First-principles data

compound, symmetry, system, theory, result, experimental value
Li₂S₄W, "I4̄2m, tetragonal", -, vdW-DF-cx, enthalpy of formation -0.83 eV/atom, -
vacancy-ordered double perovskite rubidium hexachlorostannate, -, -, DFT (r2SCAN), volume 29.3 Å3/atom, volume 28.94 Å³/atom (diffraction)
ZrO₂ (zirconia), "P2₁/c, monoclinic", temperature: 300, "Boltzmann equation in PET-MAD, on a structure that the potential relaxed and DFT didn't", "mean lattice thermal conductivity κ_L at 300 K (BTE, machine learning potential) 10.07 W/(m K); κ_L along the highest-κ_L direction (BTE, MLIP, 300 K) 10.99 W/(m K); lattice thermal conductivity along the least conductive direction at 300 K (BTE, machine-learned potential) 8.61 W/(m K); κ_L anisotropy (max/min) at 300 K from the phonon BTE with an ML potential 1.28; mean lattice contribution to the thermal conductivity at 300 K with all elements monoisotopic (Boltzmann equation, machine-learnt potential) 10.17 W/(m K); average phonon linewidth-to-frequency ratio at 300 K from the Boltzmann transport equation with a machine-learned interatomic potential 1.65 %", "thermal conductivity 7.1 W/(m K) (monoclinic, ceramic, 298 K, undoped)"
In₄Mg₅Pd₂, "P2₁/c, monoclinic", -, DFT (r2SCAN), volume 20.8 Å3/atom, -
CuGeInS₄, "I4̄, tetragonal", -, r²SCAN+rVV10, net magnetic moment μ 0.00 μ_B/atom, -
Cu2HgSnSe3S, Cm, -, r²SCAN+rVV10, density ρ 6.34 g cm⁻³; signed distance to the hull of all other phases (positive above) 17 meV atom⁻¹; E_coh 3.29 eV/atom, -
Ba4BiSbO, I4mm, (001) surface, r²SCAN+rVV10, specific surface energy 0.44 J/m2, -
K₂PtBr₄ (potassium tetrabromoplatinate(II)), "P4/mmm, tetragonal", -, DFT (r2SCAN), net magnetic moment μ 0.00 μ_B/atom, -